Simulation summary

1. NiFe [P4/nmm]: EAM (force field) (remark: doubtful: it relaxed to a cell whose proportions differ from the given one's by over 8%) cell volume per atom 10.7 Å^3/atom [measured: NiFe (P4/mmm): volume = 11.49 Å³/atom (diffraction)]
2. α-germanium, v_Ge[0] defect, 32-atom supercell, elemental reference states: SevenNet-l3i5 (machine-learned potential) energy of formation 1.49 eV [measured: Ge (Fd-3m): vacancy formation energy = 192.9 kJ/mol]
3. MnP-type iridium monosilicide [Pnma]: MACE-MPA-0 (machine-learned potential) cell volume per atom 14.4 Å^3/atom [measured: volume = 13.99 Å³/atom (diffraction)]
4. sodium hydride [Fm-3m], (001) facet, 16.8 Å thick layer: GGA-PBEsol conduction band minimum below the vacuum level 0.89 eV